[r2SCAN, with HSE06's ε∞] breathing pyrochlore LiInCr4S8: static permittivity = 9.9
[r2SCAN+rVV10] ordered Mg0.5Zn0.5S [P-4m2]: static permittivity = 7.3
[r2SCAN] K3GaS3 [P21/c]: static permittivity = 9.5
[r2SCAN] ilmenite-type MgSnO3 [R-3]: static permittivity = 9.9; vs lab value: MgSnO3 (phase not stated): static permittivity 33 (ceramic, 293 K, at 1 MHz)
[r2SCAN+U, with HSE06's ε∞] tetragonal perovskite PbVO3: static permittivity = 15.7
[HSE06] Sr6Nb2O11 [P1]: static permittivity = 16.9
[r2SCAN0] Ba2Si3O8 (dibarium trisilicate) [P21/c]: static permittivity = 8.0; vs lab value: static permittivity 8.2 (polycrystal, 98.6% dense, Hakki-Coleman resonator)
[HSEsol] CsYHgSe3 [Cmcm]: static permittivity = 12.6
[r2SCANh] titania(B): static permittivity = 28.6; vs lab value: TiO2 (phase not stated): static permittivity 96 (ceramic, at 6 GHz, ±5%)
[r2SCAN, with HSE06's ε∞] Cu2MnSiS4 [I-4]: static permittivity = 8.0
[r2SCAN+rVV10] Ag2BeSnS4 [I-42m]: static permittivity = 9.4
[r2SCAN+rVV10] Mg2ZnS3 [Cc]: static permittivity = 6.9